GGA-PBE gives tetragonal SnZrBa₂O₆ (space group P4/mmm) (+1% biaxial strain in the (001) plane) a calculated direct band gap of 2.579 eV. Experimentally, unstrained BaZr0.5Sn0.5O3 (alloy, Pm-3m) has a band gap of 4.2 eV (UV-vis diffuse reflectance at room temperature).
PET-OMAD-S (machine-learned potential) gives wurtzite GaSb (space group P63mc) a volume of 28.5 A^3/atom.
GGA-PBEsol gives Mo (space group Fm-3m) a volume of 15.5 A^3/atom. Experimentally, Mo (Im-3m) has a volume of 15.59 Å³/atom (diffraction).
PW91 predicts that monoclinic GeSiO₄ (space group C2) (+2.4% uniaxial strain along [100]) has a calculated direct band gap of 3.703 eV.
EAM (force field) predicts that γ′-Co₃Ti has a G_VRH of 56.26 GPa, a VRH Young's modulus of 150.6 GPa, a second-order elastic constant C11 of 192.0 GPa, a second-order elastic constant C12 of 137.0 GPa and a second-order elastic constant C44 of 90.52 GPa.
PET-MAD-S 1.6 (machine-learned potential) predicts that cubic WN₂ (tungsten dinitride) (space group Fd-3m) (+1.5% uniaxial strain along [001]) has a volume of 25.8 A^3/atom. When unstrained WN2 (R-3m) is measured, the volume is 13.18 Å³/atom (diffraction).
GGA-PBEsol gives trigonal Al₂AsSb (space group P3m1) (on the lattice of Ga2AsSb) a nearest-neighbor distance averaged over all atoms of 2.511 angstrom and a mean Al-site bond distance (CN = 4) of 2.554 angstrom.
WC predicts that monoclinic LiPSe₂ (space group C2/m) (remark: without LO-TO splitting) has a highest-frequency Γ mode without LO–TO splitting of 375 cm⁻¹.
rSCAN predicts that rhombohedral AlInSc₃N₅ (space group R3m) has a calculated direct band gap of 2.057 eV.
GGA-PBEsol predicts that tetragonal Al₉Nb₃Ti₄ (space group P4/mmm) (-1% biaxial strain in the (001) plane) has a strain perpendicular to the (001) plane of 0.885 %.
MACE-MPA-0 (machine-learned potential) gives cubic Pr (praseodymium) (space group Fm-3m) a G_VRH of 19.41 GPa, a VRH Young's modulus of 48.14 GPa, a second-order elastic constant C11 of 47.62 GPa, a second-order elastic constant C12 of 22.46 GPa and a second-order elastic constant C44 of 25.97 GPa. In the lab, Pr (P63/mmc) shows a shear modulus of 13.5 GPa (low reliability). In the lab, Pr (hexagonal, P63/mmc) shows a Young's modulus of 37.3 GPa.
WC predicts that tetragonal AlCo₂Gd₂As (space group P4mm) has a DOS within ~0.2 eV of EF of 0.879 states/eV per atom, a spin polarization near the Fermi level of 32.73 % and a largest on-site spin moment of 7.005 μB.
r²SCAN predicts that cubic InCa₃ (space group Fm-3m) (+0.75% biaxial strain in the (111) plane) has a volume of 32.9 A^3/atom.
GGA-PBEsol gives hexagonal NbP (niobium monophosphide) (space group P-6m2) a volume of 15.6 A^3/atom.
PBE0 predicts that monoclinic Mo₃WO₁₂ (space group Pm) (+1.5% biaxial strain in the (001) plane, other dimensions held) has a calculated band-gap energy of 3.57 eV.
r2SCAN+rVV10 gives trigonal GeSe₂ (germanium(IV) selenide) (space group P-3m1) a DOS within ~0.2 eV of EF of 0.124 states/eV per atom.